DFT results

Ag₆O₇V₂ (P2/c, no. 13) by PBE+U => a 8.344 Å, unit-cell parameter b 5.287 Å, unit cell dimension c 11.99 Å, interaxial angle β in the conventional cell 116.1 °
IrO₄Pt (P3̄m1, no. 164), biaxial ε∥ = -1.6%, (0001) plane by PBE+D3(BJ) => perpendicular strain ε⊥ along the (0001) normal 1.808 %
AgCo₆Ni (P6̄m2, no. 187) by PBEsol => E_f 0.18 eV per atom
InN₃ScY (P3m1, no. 156) by AM05 (remark: doubtful) => hole effective mass (harmonic mean over directions) 0.537 m₀
Li₂MnO₃ (C2/m, no. 12) by LDA (remark: not the ground state; doubtful: it relaxed to a cell whose proportions differ from the given one's by over 8%) => computed band-gap energy 0.08 eV
LuTlSe2 (R-3m), on the lattice of ScTlSe2 by HSE03 => computed smallest direct gap 2.463 eV
Mn3TeO6 (R-3), -0.75% biaxial strain in the (11-20) plane by r2SCAN (remark: not the ground state) => unit cell dimension c 10.59 Å, theoretical density 5.374 g cm⁻³, average nearest-neighbour interatomic distance 1.978 Å, shortest Mn–X distance (X in the first shell) 2.085 Å, distance from manganese to the furthest atom in its first coordination sphere 2.377 Å, perpendicular strain ε⊥ along the (112̄0) normal 0.707 % [expt.: unstrained Mn3TeO6 (Mg3TeO6 type, R-3): density = 5.19 g/cm³ (pycnometry); unstrained Mn3TeO6 (R-3): a = 8.852, c = 10.65 Å (5 K, neutron powder diffraction)]
BaHf₂O₆Sr (Fm3̄m, no. 225), biaxial ε∥ = -1.5%, (001) plane by PET-OMAD-S (machine-learned potential) => E_strain 7.922 meV atom⁻¹, ⟨σ∥⟩ (tension positive) -6.231 GPa